DFT results

[WC] AuCu2NiSn2 (space group C2/m), (100) surface, 6.5 Å film (remark: doubtful): density of states within about 0.2 eV of the Fermi level = 0.615 states/eV per atom
[PBEsol] BaCu2In (space group P63/mmc): energy of formation = -0.15 eV per atom
[PBEsol] Os₂FeZrB₂ (space group No. 65): mean distance from Os to its 4 nearest neighbours = 2.173 Å
[r2SCAN] Si2CGe (space group Pmm2), neutral Ge vacancy (site 3 of 3), 48-atom cell: density of states within about 0.4 eV of the Fermi level = 0.113 states/eV per atom
[PET-OMat-S (machine-learned potential)] Ir₂Zr (space group No. 227): energy of formation = -0.70 eV per atom
[r2SCAN] (001) HfY₂N₃ surface (space group No. 139), 14.1 Å film: work function = 2.21 eV
[M06-HF] InZnPSe (space group No. 160): calculated band gap = 6.45 eV
[SevenNet-l3i5 (machine-learned potential)] Al₂Ge₂O₇ (space group No. 15): volume = 11.9 Å³ per atom [measured: volume = 11.39 Å³/atom (diffraction)]
[r2SCAN] VMoS₂Se₂ (space group No. 187), neutral antisite Mo on the Se sublattice, 24-atom cell (remark: doubtful): density of states within about 0.4 eV of the Fermi level = 0.376 states/eV per atom, spin polarisation near the Fermi level = 6.41 %, net spin moment of the cell = 3.786 μB, largest spin moment on one atom = 2.230 μB
[PBEsol] ScIrCoGa (space group F-43m), (110) surface, 10.7 Å film: density of states within about 0.2 eV of the Fermi level = 0.588 states/eV per atom, largest spin moment on one atom = 0.378 μB
[HSE06] SrCuInSe3 (space group P21/m), (010) surface, 6.1 Å film: mean distance to the nearest neighbour = 2.566 Å, distance between the film's outermost nuclei = 4.930 Å, shortest distance between two atoms = 2.315 Å
[r2SCAN+SOC] Mg3MoN3 (space group Cmcm) (remark: doubtful: it includes the strain energy of another functional's geometry): energy of formation = -0.73 eV per atom
[HISS] (112̄0) Co₇Fe surface (space group No. 187), 6.1 Å film: spin polarisation near the Fermi level = 62.82 %, largest spin moment on one atom = 3.372 μB
[PET-OMat-S (machine-learned potential)] Ga₃PdIr₂ (space group No. 123): volume = 14.6 Å³ per atom
[DD-r2SCANH] ZnTe (space group F-43m), Hf substituting for Zn, 6.25% Hf: calculated widest gap near the Fermi level = 1.507 eV, calculated gap between filled and empty levels = 0.882 eV, net spin moment of the cell = 2 μB, largest spin moment on one atom = 0.971 μB [measured: undoped ZnTe (zincblende, F-43m): band gap = 2.3 eV]
[PBEsol] Ga₂CuBa (space group No. 63): elastic Debye temperature = 243.8 K